Simulation summary

* orthorhombic PtTiZr$_{2}$ [Ama2]: r2SCAN+SOC heat of formation -0.61 eV per atom
* orthorhombic tin monosulfide [Pnma], under uniaxial strain of +1.2% in the [001] direction: r2SCAN meta-GGA (remark: doubtful: it relaxed to a cell whose proportions differ from the given one's by over 8%) average volume per atom 25.7 Å^3/atom; vs lab value: unstrained SnS (Pnma): volume = 24.31 Å³/atom (diffraction)
* MnPd2In [Fm-3m], -0.75% biaxial strain in the (001) plane: r2SCAN+SOC net magnetization 1.11 μB/atom
* rhombohedral BaO$_{3}$Sb [R-3], -2.25% equibiaxial strain in (11-20): GGA-PBEsol (remark: without LO-TO splitting) highest phonon wavenumber at q = 0 (without LO–TO splitting) 589 cm-1; vs lab value: unstrained BaO3Sb (breathing-distorted cubic perovskite, Fm-3m): highest zone-centre phonon = 672 cm⁻¹ (powder, Raman scattering)
* cubic Ge$_{3}$Ni$_{4}$Sn$_{5}$ [P-43m], under uniaxial strain of +2.4% in the [001] direction: optB86b-vdW (remark: doubtful) mean density of states in a window of roughly ±0.4 eV centred on E$_{F}$ 0.414 states/eV per atom
* BeCN2 [I-4m2]: r2SCAN meta-GGA a-axis lattice constant 2.971 Å, cell parameter along the c axis 8.587 Å, calculated density 2.148 g/cm³, mean distance to the closest neighbouring atom 1.355 Å, minimum first-shell distance around N 1.223 Å, distance from nitrogen to the furthest atom in its first coordination sphere 1.223 Å
* trigonal AlC$_{2}$Nb$_{2}$Ti [P3m1]: r2SCAN meta-GGA heat of formation -0.78 eV per atom
* rhombohedral RbS$_{2}$Y [R-3m], under 0.5 GPa: GGA-PBEsol a-axis lattice constant 4.005 Å, cell parameter along the c axis 22.59 Å, calculated density 3.786 g/cm³, mean distance to the closest neighbouring atom 2.868 Å, minimum first-shell distance around S 2.737 Å, distance from sulfur to the furthest atom in its first coordination sphere 2.737 Å; vs lab value: RbS2Y (R-3m) at ambient pressure: a = 4.044 Å (X-ray diffraction)
* rhombohedral Hf$_{2}$N$_{2}$Ti [R-3m], lattice fixed to that of Hf$_{2}$ZrN$_{2}$: r2SCAN meta-GGA ρλ product along [001] 19.39 10⁻¹⁶ Ω m²
* corundum-type indium(III) sulfide: WC (remark: doubtful: it includes the strain energy of another functional's geometry) energy difference ΔE with respect to the C2/m phase -11.51 meV atom⁻¹
* monoclinic I$_{4}$In$_{2}$Sr [C2/m], -1.6% equibiaxial strain in (010): rev-vdW-DF2 average volume per atom 41.3 Å^3/atom
* cubic Ca$_{2}$NbO$_{6}$Sc [Fm-3m]: BEEF-vdW second-order elastic constant C$_{11}$ 305.4 GPa, second-order elastic constant C$_{12}$ 76.75 GPa, second-order elastic constant C$_{44}$ -211.5 GPa